Computed values

Q: What does vdW-DF3-opt2 give for SrAuAs (P-6m2) (at 2 GPa)?
A: The mean density of states in a window of roughly ±0.2 eV centred on EF is 0.139 states/eV per atom.

Task: estimate the PBEsol result for L21 AlCo₂Mn ((001)-plane biaxial strain: -1.5%).
Answer: magnetic moment per atom 1.00 μB/atom
As measured, unstrained AlCo2Mn (L2_1 Heusler, Fm-3m) has a saturation moment per atom of 1.01 μB.

Task: estimate the r2SCAN result for Co₅RuMoW (C2) (-2.4% uniaxial deformation along [010], cell otherwise fixed).
Answer: mean density of states in a window of roughly ±0.4 eV centred on EF 0.824 states/eV per atom and uniaxial stress (tension positive) -13.67 GPa

Q: What does HSE06 give for niobium diphosphide (C2/m) ((010)-plane biaxial strain: -1%)?
A: The total energy per atom referenced to zero strain is 4.513 meV per atom and the average in-plane stress (tensile positive) is -5.008 GPa.

Q: What does MACE-MPA-0 (machine-learned potential) give for FeCrV₂ (Fm3̄m)?
A: The enthalpy of formation is -0.14 eV per atom.

Q: What does HSE06+D3(BJ) give for Re₃S₄Se₂ (P3m1) (remark: doubtful: it includes the strain energy of another functional's geometry)?
A: The enthalpy of formation is -0.25 eV per atom.

Task: estimate the CHGNet 0.3.0 (machine-learned potential) result for D019 GaFe₃ (P6₃/mmc) (+2% uniaxial deformation along [0001], cell otherwise fixed).
Answer: total energy per atom referenced to zero strain 2.675 meV per atom and uniaxial stress (tension positive) 3.434 GPa

Task: estimate the r2SCAN result for Al₂Ga₃InN₆ (C222) ((001)-plane biaxial strain: -3%) (remark: without LO-TO splitting).
Answer: top zone-centre optical mode 748 cm-1

Q: What does SCAN give for AuNiSb₄ (P4/mmm) (remark: doubtful: it includes the strain energy of another functional's geometry)?
A: The enthalpy of formation is -0.01 eV per atom.

Task: estimate the PET-OMAD-S (machine-learned potential) result for TaHf (Pm3̄m) ((001)-plane biaxial strain: -1.5%).
Answer: lowest optical-branch frequency at the BZ center (negative for an imaginary mode) 139.3 cm-1

Task: estimate the LDA result for Pt₆CrSb (P4/mmm).
Answer: mean density of states in a window of roughly ±0.2 eV centred on EF 1.069 states/eV per atom, spin polarization P close to the Fermi level 56.37 % and largest local magnetic moment (spin contribution) 2.799 Bohr magnetons

Q: What does r2SCAN give for PbCu₂Te₃ (Imm2)?
A: The ρ is 6.663 g cm⁻³, the avg. NN distance rNN is 2.627 angstrom, the length of lattice vector a is 4.358 angstrom, the lattice constant b is 13.28 angstrom, the cell length c is 6.175 angstrom and the ⟨dNN⟩ (Pb site, 4-fold coordination) is 2.971 angstrom.

Task: estimate the rVV10 result for MnSnSe4 (P2/m) (spins parallel).
Answer: mean density of states in a window of roughly ±0.4 eV centred on EF 0.393 states/eV per atom, spin polarization P close to the Fermi level -5.81 % and largest local magnetic moment (spin contribution) 2.891 Bohr magnetons

Q: What does SevenNet-l3i5 (machine-learned potential) give for Li2InGaSe2Te2 (C2)?
A: The enthalpy of formation is -0.76 eV per atom.

Task: estimate the r²SCAN+D3(BJ) result for TiSnSSe3 (Cm) (+1% biaxial strain in the (100) plane).
Answer: length of lattice vector a 13.59 angstrom, lattice constant b 3.663 angstrom, cell length c 6.550 angstrom, ρ 5.032 g cm⁻³, avg. NN distance rNN 2.558 angstrom and minimum first-shell distance around Ti 2.416 angstrom

Q: What does PBEsol give for InPd₂Hf (P4/mmm) (+1.5% uniaxial deformation along [100], cell otherwise fixed) (remark: without LO-TO splitting)?
A: The top zone-centre optical mode is 162 cm-1.

Task: estimate the PBEsol result for Pd3Se4 (Fd-3m) (on the lattice of Mn3Se4).
Answer: mean density of states in a window of roughly ±0.4 eV centred on EF 0.500 states/eV per atom, arithmetic mean of the Voigt and Reuss shear moduli 13.48 GPa, VRH-averaged elastic modulus E 38.98 GPa, elastic stiffness coefficient c11 133.5 GPa, elastic stiffness coefficient c12 111.5 GPa and elastic stiffness coefficient c44 15.48 GPa

Task: estimate the LDA+SOC result for SiTe2 (Pa-3).
Answer: mean density of states in a window of roughly ±0.4 eV centred on EF 0.542 states/eV per atom and energy difference ΔE with respect to the octahedral 1T phase 121.6 meV per atom

Q: What does LDA give for SnCd₂Se₃ (P3̄m1)?
A: The mean density of states in a window of roughly ±0.2 eV centred on EF is 0.127 states/eV per atom.

Task: estimate the PET-MAD-S 1.6 (machine-learned potential) result for rock-salt InP (Fm-3m) (-1% biaxial strain in the (001) plane).
Answer: total energy per atom referenced to zero strain 2.403 meV per atom and average in-plane stress (tensile positive) -1.893 GPa

Q: What does r2SCAN give for GaFeMn₆C₂ (Fm3̄m)?
A: The mean density of states in a window of roughly ±0.2 eV centred on EF is 0.671 states/eV per atom, the spin polarization P close to the Fermi level is -30.28 % and the largest local magnetic moment (spin contribution) is 3.225 Bohr magnetons.

Q: What does r2SCAN give for VTiSnN₄ (Cmc2₁)?
A: The enthalpy of formation is -0.67 eV per atom.

Q: What does PBEsol give for TiZrO4 (C2/m) (-3% uniaxial strain along [001]) (remark: doubtful)?
A: The hole eff. mass (directional harmonic avg.) is 3.135 m_e.

Q: What does r²SCAN+SOC give for Sc₅Sb₄Te (I4/m) (remark: doubtful: it includes the strain energy of another functional's geometry)?
A: The enthalpy of formation is -1.20 eV per atom.

Q: What does PET-OMAD-S (machine-learned potential) give for SrLiAs (P63/mmc)?
A: The enthalpy of formation is -1.04 eV per atom.

Task: estimate the HSE06 result for K₂SiAsP (Ima2) (uniaxially strained by -1.6% along [001]).
Answer: atomic volume 28.3 Å^3/atom

Q: What does r²SCAN+SOC give for Ti₂WV₃C₆ (P3̄m1)?
A: The theoretical bandgap is 0.00 eV.

Q: What does r2SCAN give for antimony(III) sulfide (R3̄c)?
A: The atomic volume is 28.1 Å^3/atom.
In the lab, Sb2S3 (Pnma) shows a volume of 24.37 Å³/atom (diffraction).

Q: What does LMBJ give for ZrSnO₃ (Amm2) ((010)-plane biaxial strain: -0.5%)?
A: The hole eff. mass (directional harmonic avg.) is 0.666 m_e.

Q: What does SevenNet-l3i5 (machine-learned potential) give for W₃V₃Sb₂ (R32)?
A: The bulk modulus is 211 GPa.

Q: What does r2SCAN give for SnSeTe (I2₁2₁2₁)?
A: The theoretical smallest direct gap is 1.361 eV.

Q: What does r2SCAN give for TiPt5P (P4/mmm) (+3% biaxial strain in the (001) plane)?
A: The (001) out-of-plane strain is -3.183 %.